Computed values

DD-r²SCANH run on C4HN5 in P21/c, at 2 GPa finished: calculated minimum direct band gap = 6.462 eV
evGW0@r²SCAN run on high-pressure δ-vanadium(V) oxide finished: calculated minimum direct band gap = 2.905 eV; vs measured: V2O5 (Pmmn): smallest direct gap 2.3 eV (powder, diffuse reflectance)
HSEsol+SOC run on Zr3Pt2NiGe3 in P3m1, on the lattice of Ti3Pt2NiGe3 finished: calculated minimum direct band gap = 1.843 eV, harmonic mean of the directional hole effective masses = 0.529 m0
mTASK run on paraelectric lithium tantalate finished: calculated minimum direct band gap = 4.503 eV; vs measured: LiTaO3 (R3c): smallest direct gap 4.9 eV (298 K)
r²SCAN+D3(BJ) run on Sn4TeS7 in P3m1, -1.5% biaxial strain in the (0001) plane finished: calculated minimum direct band gap = 1.033 eV
TASK run on BeSnPAs in I212121 finished: calculated minimum direct band gap = 1.298 eV
HSE06 run on Ga2S3 in Cm, -0.8% uniaxial strain along [001] finished: calculated minimum direct band gap = 2.640 eV; vs measured: unstrained Ga2S3 (Cc): band gap 3.2 eV
r²SCAN run on Tl3AgH4 in Imm2, on the lattice of Cs3AgH4 finished: calculated minimum direct band gap = 1.741 eV
DD-r²SCANH run on RbCuCaS2 in Cmme finished: calculated minimum direct band gap = 4.565 eV
r²SCAN+SOC run on CaMgO2 in Pmmn finished: calculated minimum direct band gap = 5.061 eV
B3PW91 run on Ni2In-type calcium hydride, started as P63/mmc finished: calculated minimum direct band gap = 3.864 eV, 50th-percentile optical transition energy = 6.903 eV
HSEsol run on tetragonal zircon BVO, +2.25% uniaxial strain along [001] finished: calculated minimum direct band gap = 3.758 eV
GLLB-SC run on KSrCO3F in P-6m2, -3% biaxial strain in the (0001) plane finished: calculated minimum direct band gap = 8.781 eV; vs measured: unstrained KSrCO3F (P-6m2): optical gap 6.36 eV (single crystal, UV transmission cut-off wavelength)
r²SCAN run on Mg2CdTe3 in I4/mmm (remark: doubtful: the gap is so narrow that the bands may be crossed or inverted) finished: calculated minimum direct band gap = 0.747 eV
mTASK run on low-temperature monoclinic barium bismuthate in P21/c, +3% biaxial strain in the (001) plane finished: calculated minimum direct band gap = 1.227 eV
GGA-PBEsol run on Mg2PbZnTe4 in Pm, +1.5% uniaxial strain along [100] finished: calculated minimum direct band gap = 1.325 eV
LDA (VWN) run on 4H-SnS2 in P63mc, +1% uniaxial strain along [11-20] finished: calculated minimum direct band gap = 1.460 eV; vs measured: unstrained SnS2 (P-3m1): smallest direct gap 2.88 eV (optical measurement)
HSE06 run on stannite copper cadmium germanium selenide, +1% biaxial strain in the (001) plane finished: calculated minimum direct band gap = 0.784 eV; vs measured: unstrained Cu2CdGeSe4 (α, stannite type, I-42m): band gap 1.2 eV
HSE06+D3(BJ) run on Hf3PtS8 in P-3m1 finished: calculated minimum direct band gap = 2.255 eV
GW (G0W0 from r²SCAN) run on BaCaTi2O6 in Pmm2, +2.4% biaxial strain in the (100) plane, other dimensions held finished: calculated minimum direct band gap = 4.663 eV
TPSSh run on Bi2Sb4SeTe8 in Cm, +1.2% biaxial strain in the (001) plane finished: calculated minimum direct band gap = 0.536 eV
DD-RSH-CAM run on cadmium metaborate (CdB2O4) in I4/m, -2.4% uniaxial strain along [001] finished: calculated minimum direct band gap = 7.088 eV
HSE06+D3(BJ) run on C10H10F2CdN6O2 in P-1 finished: calculated minimum direct band gap = 4.309 eV
rev-vdW-DF2 run on orthorhombic mercury(II) oxide, -2.4% biaxial strain in the (010) plane, other dimensions held finished: calculated minimum direct band gap = 1.474 eV